Computed values

Tl2CuNbS4 (Fddd, no. 70)
functional: HSE06
calculated Eg^dir: 2.57 eV
calculated band gap with SOC: 2.29 eV
calculated direct gap Eg,dir with spin-orbit coupling included: 2.49 eV

K2Pu2O7 (P2_1/m, no. 11)
functional: r2SCAN+U
magnetization M: 0.36 μB per atom

C12H12BrPS (P-1, no. 2)
functional: HSE06
calculated energy band gap: 3.42 eV

Rb3InTh2Te6 (C2/m, no. 12)
functional: r2SCAN+rVV10
formation energy: -1.27 eV atom⁻¹

RbAuZrTe3 (P21/m)
functional: r2SCAN+rVV10
energy above the convex hull: 0.0 meV atom⁻¹
cohesive energy (E_coh): 3.95 eV atom⁻¹
crystallographic density Dx: 6.63 g/cm³
formation energy E_f calculated with spin–orbit coupling (SOC): -0.916 eV atom⁻¹

Sc2FeCuC (P4/mmm, no. 123)
functional: r2SCAN
perceptual lightness L*: 72
CIE a*: -1
CIE b*: 0.00
chroma in the CIE L*a*b* colour space: 1

HfTiIrCu (F-43m)
functional: r2SCAN
volume: 15.9 A^3/atom

TiVRu2 (P4/mmm, no. 123)
functional: r2SCAN
principal component of the electric field gradient at the titanium site: 0.01 ×10²¹ V/m²
principal component of the electric field gradient at the vanadium site: 0.88 ×10²¹ V/m²
quadrupole asymmetry parameter for vanadium: 0.00
magnitude of e²qQ/h at the V site: 1.11 MHz
V NQR frequency ν_NQR (highest line): 0.238 MHz
principal component of the electric field gradient at the ruthenium site: 2.01 ×10²¹ V/m²

ZnGa15 (P-6m2, no. 187)
functional: r2SCAN
mean atoms-in-molecules (AIM) charge on Zn: 0.03 e
mean atoms-in-molecules (AIM) charge on Ga: 0.00 e

ScZr5Ga3 (P6_3/mcm, no. 193)
functional: r2SCAN
minimum Zr–Ga interatomic distance: 2.79 Å
distance between nearest scandium atoms: 2.93 Å
distance between nearest zirconium atoms: 2.93 Å

Y3Pt2In3 (P-62m, no. 189)
functional: r2SCAN
bulk modulus: 88 GPa

RhPSe (P2_13, no. 198)
functional: r2SCAN
principal component of the electric field gradient at the rhodium site: -4.51 ×10²¹ V/m²
quadrupole asymmetry parameter for rhodium: 0.00
principal component of the electric field gradient at the phosphorus site: 9.36 ×10²¹ V/m²
quadrupole asymmetry parameter for phosphorus: 0.00
principal component of the electric field gradient at the selenium site: 16.7 ×10²¹ V/m²
quadrupole asymmetry parameter for selenium: 0.00

SrCo2Si (R-3m, no. 166)
functional: r2SCAN
avg. Bader vol. (Sr): 21.1 Å³
avg. Bader vol. (Co): 17.2 Å³
avg. Bader vol. (Si): 22.1 Å³

CsCrP2O7 (P2_1/c, no. 14)
functional: r2SCAN+U
principal component of the electric field gradient at the cesium site: -10.0 ×10²¹ V/m²
quadrupole asymmetry parameter for cesium: 0.91
magnitude of e²qQ/h at the Cs site: 0.831 MHz
Cs NQR frequency ν_NQR (highest line): 0.162 MHz
principal component of the electric field gradient at the chromium site: -0.68 ×10²¹ V/m²
quadrupole asymmetry parameter for chromium: 0.28

CoV3O8 (P1, no. 1)
functional: r2SCAN+U
largest local spin moment inside an integration sphere: 2.48 Bohr magnetons
expt.: CoV3O8 (alpha, orthorhombic Ibam): ordered moment 3.53 μB (for Co, 5 K, single crystal neutron diffraction)

Ti3CuO (Cmcm)
functional: r2SCAN
second-order elastic constant C44: 84.9 GPa
second-order elastic constant C55: 94.8 GPa
second-order elastic constant C66: 110 GPa